Crystal & Symmetry & System & lab value & Functional & Result \\
\hline
B2 NiMn & - & - & a = 2.97 Å (β, cubic, powder, precipitate isolated from aged Fe-Ni-Mn martensite, X-ray diffraction) & DFT-PBEsol & calculated density 7.988 g/cm3; average distance from each atom to its closest neighbor 2.485 Å; lattice parameter a 2.869 Å; avg. NN distance at the Mn site (12 neighbors) 2.613 Å \\
CaBSiN & P4/nmm & - & - & PET-OMAD-S (machine-learned potential) & formation energy from the elements -0.67 eV per atom \\
h-BN & - & +1.6% axial strain in the [11$\bar{2}$0] direction & - & non-SCC DFTB+LJ (tight binding) & CBM effective mass 0.59 mₑ \\
GeSiO4 & C2 & -1.5% uniaxial strain along [100] & - & DFT-PBE & strain-induced change in total energy 0.710 meV atom⁻¹; stress along the uniaxial loading direction (positive for tension) -0.841 GPa \\
ZrTi$_{3}$Si$_{2}$Ge$_{2}$ & Pm & - & - & DFT-r2SCAN & avg. NN distance at the Zr site (7 neighbors) 2.754 Å \\
AlB$_{2}$N$_{3}$ & P6$_{3}$/mmc & 3 GPa & - & PBE+D3(BJ) & computed direct gap E$_{g}$,dir 2.041 eV \\
Ca$_{2}$Mg$_{2}$OF$_{6}$ & Pmmn & (001) plane strained biaxially by +2%, remaining dimensions unchanged & - & DFT-PBEsol & average distance from each atom to its closest neighbor 2.100 Å; minimum first-shell coordination distance d$_{min}$ of O 2.020 Å; maximum distance from O to its first-shell neighbors 2.275 Å \\
Pb$_{3}$CoTa$_{2}$O$_{9}$ & Cmm2 & - & - & DFT-r2SCAN & magnetization M 0.20 μB per atom \\
ZrMoCoSi$_{2}$ & I$\bar{4}$m2 & - & - & MACE-MPA-0 (machine-learned potential) & elastic modulus C$_{44}$ 57.29 GPa; Poisson's ratio (Voigt–Reuss–Hill average) 0.383 \\
Y5Co5Ga & Cmcm & - & volume 19.80 Å³/atom (diffraction) & DFT-PBE & V/N 19.2 Å³ per atom \\
CdCrV$_{3}$O$_{10}$ & C2/m & - & - & PBE+U & highest spin moment of any atom 2.860 μ_B \\
CdBe2Ge2 & P4/nmm & - & - & PET-MAD-S 1.6 (machine-learned potential) & wavenumber of the lowest-lying optical phonon at the Brillouin zone centre (negative if imaginary) -56.30 1/cm \\